Calculated properties

formula	space group	case	theory	remark	result	measured
Mg<sub>2</sub>MnHf<sub>3</sub>Ir<sub>6</sub>	Immm	-	DFT-HSE06	-	mean atomic volume 15.9 Å³/atom	-
TiZnNi<sub>6</sub>	Cmmm	-	DFT-r2SCAN	-	min. optical phonon freq. at Γ (imag. as negative) 102.2 cm^-1	-
silver aluminum sulfide	R-3m	-	PET-MAD-S 1.6 (machine-learned potential)	-	heat of formation -0.87 eV/atom	-
Y<sub>2</sub>Pt<sub>3</sub>AuAl<sub>2</sub>	P3m1	on the lattice of Y2Pt3NiAl2	r2SCAN+rVV10	-	density of states within about 0.2 eV of the Fermi energy 0.487 states/eV per atom	-
zinc telluride	P6<sub>3</sub>mc	at 1 GPa	RS-DDH	-	calculated direct band gap 2.196 eV	ZnTe (F-43m) at ambient pressure: band gap 2.26 eV (298 K)
BeCd<sub>4</sub>Se<sub>3</sub>Te<sub>2</sub>	Imm2	at 2 GPa	DD-RSH-CAM	-	calculated energy band gap 1.79 eV	-
MgLaSn	P4/nmm	-	r2SCAN-L	doubtful: it includes the strain energy of another functional's geometry	heat of formation -0.63 eV/atom	-
Ba<sub>4</sub>PtP	P2/m	-0.5% biaxial strain in the (010) plane	rSCAN	-	density of states within about 0.2 eV of the Fermi energy 0.636 states/eV per atom	-
CsAlSeS	Ama2	-	rev-vdW-DF2	-	mean atomic volume 36.4 Å³/atom	-
ordered GeS<sub>0.25</sub>Se<sub>1.75</sub>	P3m1	-	rVV10	-	density of states within about 0.4 eV of the Fermi energy 0.436 states/eV per atom; G<sub>VRH</sub> 13.95 GPa; Hill-averaged Young's modulus 37.03 GPa; C<sub>11</sub> 94.22 GPa; C<sub>12</sub> 40.44 GPa; C<sub>13</sub> 25.05 GPa	-
BaSr3S4	P4/mmm	at 2 GPa	DFT-r2SCAN	-	mean atomic volume 28.0 Å³/atom	-
zircon-type yttrium orthovanadate	-	-1.5% biaxial strain in the (001) plane	DFT-PBEsol	without LO-TO splitting	highest Γ-point phonon frequency 920 cm^-1	unstrained YVO4 (I41/amd): highest zone-centre phonon 890 cm⁻¹ (spontaneous Raman)